| Formula | Space group | Case | Method | Mean Fermi velocity [10⁵ m/s] | Largest spin moment on one atom [μB] | measured |
|---|---|---|---|---|---|---|
| Heusler Co2SnTi | Fm-3m | P = 4.5 GPa | LDA | 1.959 | 0.825 | Co2SnTi (Fm-3m) at ambient pressure: ordered moment 1.03 μB (for Co, Moment per Co) |